Calculated properties

crystal; symmetry; case; measured; method; remark; result
Nb3Mo13; Pm-3m; -; -; PBEsol; -; bulk modulus 263 GPa
Cu4O3; I41/amd; As substituting for O (As(O)) (site 2 of 2), 16.7% As doping; -; MS0; -; "density of states within about 0.4 eV of the Fermi level 0.260 states/eV per atom; spin polarisation near the Fermi level -30.39 %; net spin moment of the cell 1.286 μB; largest spin moment on one atom 0.591 μB"
NbPtGe; Pnma; -; -; r2SCAN+SOC; -; volume 16.0 Å³ per atom
Be4B; P4/nmm; -; -; HSE06; -; density of states within about 0.4 eV of the Fermi level 0.070 states/eV per atom
NiSe; -; (0001) film, about 8 Å thick, with S for the outermost Se; -; HSE06; -; calculated band gap 0.00 eV
CdHfF6; -; film with its surfaces parallel to the (001) planes, ~8 Å thick, outermost F replaced by Br; -; HSE06; -; calculated smallest direct gap 4.581 eV
ScTiIrNi; F-43m; (110) surface, 4.4 Å film; -; PBEsol+DMFT; -; calculated band gap 0.00 eV
(11-20)-oriented YbPt2B surface; P6222; 6.2 Å thick film; -; v2-sregTM; doubtful; density of states within about 0.2 eV of the Fermi level 0.307 states/eV per atom
BaHf4S8; R-3m; -; -; rev-vdW-DF2; -; density of states within about 0.4 eV of the Fermi level 0.328 states/eV per atom
Cd3HgS3Te; Pmm2; Bi substituting for S (Bi(S)) (site 2 of 3), 1 out of 12; -; r2SCAN; -; "lattice constant a 4.333 Å; lattice constant b 4.258 Å; lattice constant c 12.32 Å; mean distance from the doped site to its 4 nearest neighbours 2.785 Å; change in volume per atom 2.447 %"
PtPS; P213; -; -; PET-OMat-S (machine-learned potential); -; "longitudinal speed of sound in a polycrystal 4.437 km/s; transverse speed of sound in a polycrystal 2.051 km/s; elastic Debye temperature 268.8 K"
TaCo5; Cmmm; -; -; LDA; doubtful: it includes the strain energy of another functional's geometry; formation energy -0.11 eV per atom
Hf2TiGeO8; P2; neutral Ge-on-Hf antisite (Ge(Hf)) (site 2 of 2), 36-atom supercell, referenced to the pure elements; -; HSE06; doubtful: two programs disagree under PBEsol; formation energy 6.31 eV
(11-20)-oriented CaMg5As4 surface; P-3m1; 4.3 Å thick film; -; PBEsol; -; ionization energy 4.53 eV
Sc2C3N6; R-3c; Ge substituting for C (Ge(C)), 1 out of 12; -; SevenNet-l3i5+D3(BJ) (machine-learned potential); -; substitution energy 2.50 eV
Np2Rh2In; P4/mbm; -; -; r2SCAN; -; volume 21.2 Å³ per atom
MgZnSSe; Pm; -; -; HSE06; -; "calculated widest gap near the Fermi level 3.055 eV; calculated gap between filled and empty levels 3.055 eV"
Hf2Mn3Ga; R-3m; -; -; r2SCAN; -; "lattice constant a 4.879 Å; lattice constant c 12.49 Å"
NiCu2Al; P4/mmm; Ge substituting for Al (Ge(Al)), 1 out of 8; -; PBEsol; -; substitution energy 0.75 eV
(100)-oriented Zn2GaPN4 surface; I-4; 8.9 Å thick film; -; HSE06; -; electron affinity 5.05 eV
(001)-oriented Ti2MoGe2Si4 surface; C222; 13.1 Å thick film; -; HSE06; doubtful: it includes the strain energy of another functional's geometry; surface energy 2.28 J/m²
(010)-oriented Hf2CuGe surface; P21/m; 3.7 Å thick film; -; r2SCAN; -; surface energy 2.09 J/m²
(110)-oriented NaBa2RuO6 surface; Fm-3m; 11.6 Å thick film; -; HSE06; -; largest spin moment on one atom 0.584 μB
Ba4SrAu; P21/m; (010) surface, 8.4 Å film; -; r2SCAN; -; surface energy 0.34 J/m²
rhombohedral Sb; R-3m; -; volume 30.14 Å³/atom (diffraction); r2SCAN; -; volume 31.6 Å³ per atom
Ca2IrGaO6; C2/m; Ge substituting for Ga (Ge(Ga)), 1 out of 4; -; PBEsol; -; substitution energy 0.09 eV
Ga7AlN5As3; P3m1; Sn substituting for Ga (Sn(Ga)) (next to 1 N), 1 out of 14; -; r2SCAN; -; density of states within about 0.4 eV of the Fermi level 0.069 states/eV per atom
TiIrSi; P31m; W substituting for Ti (W(Ti)), 1 out of 9; -; r2SCAN; -; substitution energy 2.26 eV
(100)-oriented SrScPt2Zn surface; I-4m2; 10.4 Å thick film; -; PBEsol; -; surface energy 1.15 J/m²
SrNi5P2; Immm; -; -; PET-OMat-S (machine-learned potential); -; lowest optical phonon at the zone centre (negative if imaginary) 78.08 cm⁻¹
(001)-oriented HfPt2 surface; I4/mmm; 13.0 Å thick film; -; PET-OMAD-S (machine-learned potential); -; surface energy 1.82 J/m²
Y4CuSn8; Pmm2; Hf substituting for Y (site 3 of 4), 1 in 8; -; vdW-DF2; doubtful: it includes the strain energy of another functional's geometry; substitution energy 1.62 eV